DFT (LDA) run on YSc2InP (P4/mmm) finished: average volume per atom = 24 Å³ per atom
DFT-r2SCAN run on Mg2Pt5Cu (I4/mmm) finished: average volume per atom = 15 Å³ per atom
DFT-r2SCAN run on SrCuGe3 (I4mm) finished: average volume per atom = 20 Å³ per atom
DFT-HSE06 run on B2 CoAl (Pm-3m) finished: average volume per atom = 11 Å³ per atom
DFT-PBEsol run on Rh6CuNiAl4 (I4/mmm), -2.25% isotropic strain within the (100) plane finished: average volume per atom = 13 Å³ per atom
DFT-r2SCAN run on Ru2RhNi (P2/m) finished: average volume per atom = 13 Å³ per atom
HSEsol run on SrMgAuAg (R3m) finished: average volume per atom = 25 Å³ per atom
DFT-PBEsol run on MoAl (P4/nmm) finished: average volume per atom = 15 Å³ per atom
DFT-r2SCAN run on NbAl2 (P2/m) finished: average volume per atom = 16 Å³ per atom
DFT-PBEsol run on Nb2WVC4 (P3m1) finished: average volume per atom = 11 Å³ per atom
DFT-PBEsol run on CoIr3Sb4Se4 (R3) finished: average volume per atom = 19 Å³ per atom
SCAN+rVV10 run on MgAu2Al (P4/mmm) finished: average volume per atom = 16 Å³ per atom
rev-vdW-DF2 run on Mo3N (P6322) finished: average volume per atom = 13 Å³ per atom
DFT-r2SCAN run on BAl6Sb3As4 (C2/m) finished: average volume per atom = 20 Å³ per atom
DFT-HSE06 run on LaEu3Fe4C4 (I4mm) (remark: doubtful: the cell isn't fully relaxed) finished: average volume per atom = 17 Å³ per atom
mBEEF run on MgCd5S4Te2 (Cm) finished: average volume per atom = 28 Å³ per atom
PBE0-1/3 run on CsClF6 (R-3) finished: average volume per atom = 18 Å³ per atom
vdW-DF-cx run on ordered Zr0.5Ti0.5SiO4 (I-4m2) finished: average volume per atom = 10 Å³ per atom
DFT-PBEsol run on Ba2ZnO2ClBr (I4mm) finished: average volume per atom = 21 Å³ per atom
DFT-PBEsol run on Sr3In4O9 (R3) finished: average volume per atom = 15 Å³ per atom
DFT-r2SCAN run on AsTe2 (C2/m) finished: average volume per atom = 29 Å³ per atom
DFT-r2SCAN run on Ta3CuZn2 (P4/mmm) finished: average volume per atom = 15 Å³ per atom
rVV10 run on Ta2CSe2 (C2/m) finished: average volume per atom = 18 Å³ per atom
r2SCAN+D3(BJ) run on CO2 (R-3c) (remark: doubtful) finished: average volume per atom = 14 Å³ per atom [experiment: CO2 (Pa-3): volume 14.82 Å³/atom (150 K, diffraction)]